DFT results

Q: What does DFT (LDA) give for a two-dimensional (2D) nanosheet of monoclinic In$_3$GaSe$_3$S in Pm, no. 6 (1 ML)?
A: The electron affinity is 4.52 eV.

Q: What does DFT-PBEsol give for a (10$\bar{1}$0)-oriented surface of wurtzite gallium phosphide in P6$_3$mc, no. 186 (t$_{film}$ = 10.0 Å)?
A: The ionization energy is 5.23 eV.
Experimentally, GaP (F-43m) has an ionisation energy of 6.05 eV.

Task: estimate the DFT-PBEsol result for a (11$\bar{2}$0)-oriented surface of w-boron nitride (t$_{film}$ = 3.8 Å).
Answer: ionization energy 6.26 eV

Q: What does DFT-PBEsol give for a (110)-oriented surface of B11 TiAg (t$_{film}$ = 6.1 Å)?
A: The work function is 4.14 eV.

Task: estimate the DFT-PBEsol result for orthorhombic Ca$_2$CuGe in Amm2, no. 38.
Answer: density of states within about 0.4 eV of the Fermi level 0.573 states/eV per atom

Q: What does DFT-PBE give for trigonal zinc silicon nitride in P3m1, no. 156?
A: The theoretical smallest direct gap is 0.615 eV.

Q: What does DFT (LDA) give for a (100)-oriented surface of monoclinic YSc$_5$N$_6$ in C2/m, no. 12 (t$_{film}$ = 9.6 Å)?
A: The electron affinity is 3.40 eV.

Q: What does DFT-PBE give for a (010)-oriented surface of orthorhombic titanium monosilicide in Cmmm, no. 65 (t$_{film}$ = 12.7 Å)?
A: The work function is 3.57 eV.

Task: estimate the DFT (LDA) result for V$_{O}^{0}$ (next to 2 Ti) in tetragonal Sr$_2$TiNbO$_6$ in P4/mmm, no. 123 (30-atom cell, chemical potentials of the pure elements).
Answer: formation energy 6.47 eV

Task: estimate the PET-OMAD-S (machine-learned potential) result for a (10$\bar{1}$0)-oriented surface of delta-AuSn (t$_{film}$ = 11.3 Å).
Answer: surface energy 0.67 J/m2

Q: What does PBE+D3(BJ) give for Ga2NP in R3m?
A: The theoretical band gap is 0.00 eV.

Q: What does DFT-PBEsol give for As$_{Te}$ in rhombohedral PbCdSeTe in R3m, no. 160 (+3% biaxial strain in the (0001) plane (indexed on the ordered cell), 1 in 7)?
A: The lattice constant a is 4.401 Å, the lattice constant c is 19.86 Å, the mean distance from the doped site to its 6 nearest neighbours is 2.887 Å and the change in volume per atom is -1.564 %.

Q: What does DFT-PBEsol give for monoclinic Pt$_3$NiSi$_4$ in Pm, no. 6?
A: The density of states within about 0.4 eV of the Fermi level is 0.279 states/eV per atom.

Q: What does rev-vdW-DF2 give for Sc substituting for Mo in TiMoS4 in P-6m2 (1 in 4)?
A: The density of states within about 0.4 eV of the Fermi level is 0.526 states/eV per atom.

Task: estimate the MS2 result for monoclinic SnC$_2$Si$_2$ in Cm, no. 8 (remark: doubtful: it includes the strain energy of another functional's geometry).
Answer: formation energy 0.56 eV/atom

Task: estimate the DFT-PBE result for Ge$_{Si}$ in tetragonal SrAg$_2$Si$_2$ in I4/mmm, no. 139 (site fraction 1/10).
Answer: substitution energy -0.10 eV

Task: estimate the HSEsol result for Ge$_{Ga}$ in a sheet of InGaTe$_2$ (dopant: Ge, 11.1%).
Answer: electron affinity 4.38 eV

Q: What does DFT-PBE give for a (100)-oriented surface of anti-Ruddlesden–Popper Ca$_4$Bi$_2$O (t$_{film}$ = 11.7 Å)?
A: The theoretical band gap is 0.00 eV.

Q: What does DFT (LDA) give for a (11$\bar{2}$0)-oriented surface of rhombohedral strontium subnitride in R$\bar{3}$m, no. 166 (t$_{film}$ = 7.6 Å)?
A: The electron affinity is 0.95 eV.

Q: What does DFT-PBE give for B3 magnesium telluride?
A: The lattice constant a is 6.508 Å, the density is 3.661 g/cm³, the mean distance to the nearest neighbour is 2.818 Å and the mean distance from Mg to its 4 nearest neighbours is 2.818 Å.
When it is measured, a = 6.42 Å (zincblende). When MgTe (wurtzite, P63mc) is measured, the density is 3.85 g/cm³.

Task: estimate the DFT-PBEsol result for Cd$_{In}$ (site 3 of 3) in trigonal PtHgIn in P3m1, no. 156 (site fraction 1/12).
Answer: lattice constant a 4.511 Å, lattice constant c 10.99 Å, mean distance from the doped site to its 4 nearest neighbours 2.817 Å and change in volume per atom -0.053 %

Task: estimate the HSE06@PBE result for Cd4Hg2S3Se3 in P1.
Answer: theoretical widest gap near the Fermi level 1.043 eV and theoretical gap between filled and empty levels 1.043 eV

Task: estimate the HSE06@PBE result for a neutral P-on-Al antisite in InAlP2 in P-4m2 (32-atom cell).
Answer: theoretical widest gap near the Fermi level 0.935 eV and theoretical gap between filled and empty levels 0.754 eV
Experimentally, Al0.5In0.5P (alloy, F-43m) has a smallest direct gap of 2.69 eV (film, 5 K).

Q: What does DFT-PBEsol give for Co substituting for Mn in LiMnO2 in P2/c (1 in 8)?
A: The substitution energy is 1.93 eV.